DFT results

With r2SCAN, we obtain for Zr at the Sc position in Cu2ScO4 (C2/c) (on 1 of 4 sublattice sites) a unit cell dimension a of 7.682 angstrom, a cell length b of 9.387 angstrom, a lattice constant c of 5.439 angstrom, a mean dopant–neighbour distance over the 8 closest atoms of 2.226 angstrom and a change in cell volume per atom of 0.843 %.
Calculations on the (110) surface of Rh5CuAl4 (P4/mmm) (4.2 Å film) with PBEsol yield an E_surf of 2.25 J/m^2.
Calculations on Al at the Pb position in PbLa3C (R-3m) (on 1 of 7 sublattice sites) with r2SCAN yield a unit cell dimension a of 7.409 angstrom, a lattice constant c of 9.071 angstrom, a mean dopant–neighbour distance over the 12 closest atoms of 3.669 angstrom and a change in cell volume per atom of -0.119 %.
Calculations on AgS2 (Cc) with HSE06 yield a computed widest DOS gap near the Fermi level EF of 2.653 eV and a computed energy gap between occupied and unoccupied states of 2.653 eV.
Calculations on the (10-10) facet of CuPt2SrSi2 (P-3m1) (3.6 Å thick) with r2SCAN yield a DOS near EF (about ±0.2 eV) of 0.574 states/eV per atom.
Calculations on the (100) surface of CaHOF (Pmn21) (5.3 Å film) with HSE06 yield an electron affinity (EA) of 1.14 eV.
With HISS+SOC, we obtain for the (100) surface of Pb4SnS5 (I4/m) (9.3 Å film) (remark: doubtful: the cells may differ in a second way, such as a distortion that only some of them made, so their differences needn't come from the stated change) a computed band gap of 1.50 eV. As measured, bulk Pb0.8Sn0.2S (alloy, Pnma) has a band gap of 1.22 eV (295 K, diffuse reflectance).
With r2SCAN, we obtain for a neutral As vacancy in B2PAs (Cm) (in-plane biaxial strain of +1.2%, (10-10) orientation (pseudocubic {211}), 36-atom simulation cell) a net μ_spin per cell of 1 Bohr magnetons and a largest local spin magnetic moment μ_spin of 0.314 Bohr magnetons.
With PBEsol+D3(BJ), we obtain for a neutral O vacancy in Mg2SiO4 (magnesium orthosilicate) (I-42d) (56-atom cell, chemical potentials of the pure elements) (remark: doubtful: it includes the strain energy of another functional's geometry) an E_f of 6.21 eV.
With HSE06, we obtain for the (110) facet of Al4NiPtRu2 (P4/mmm) (10.6 Å thick) (remark: doubtful) a DOS near EF (about ±0.2 eV) of 0.297 states/eV per atom.
With PBEsol, we obtain for Tl at the Cd position in CdP2 (cadmium diphosphide) (Pna21) (on 1 of 8 sublattice sites) a substitutional energy of 1.28 eV.
Calculations on Hf at the Zr position in 1T-zirconium ditelluride (on 1 of 9 sublattice sites) with HSE12 yield a DOS near EF (about ±0.4 eV) of 0.123 states/eV per atom.